Simulation summary

Formula, Space group, Functional, Result, experiment
monoclinic Mn₂FeN₃(001), "C2/c, monoclinic", r²SCAN, E_vac − E_F 4.30 eV, -
rhombohedral Be₂TiO₄(11-20), "R-3, rhombohedral", r²SCAN, γ_surf 1.23 J/m², -
tetragonal SrCu₂Si₂, "I4/mmm, tetragonal", r2SCANh, volume per atom 17.3 Å³/atom, volume 17.64 Å³/atom (diffraction)
cubic La₃BiN, "Pm-3m, cubic", r2SCAN+rVV10, weighted surface energy of the Wulff shape 0.90 J/m²; largest {hkl} Wulff area fraction 39 %; equilibrium crystal shape (ECS) flatness 1; particle elongation (Gibbs–Wulff construction) 1; equilibrium morphology sphericity 0.96; formation energy of a 5-nanometer particle -0.996 eV/atom, -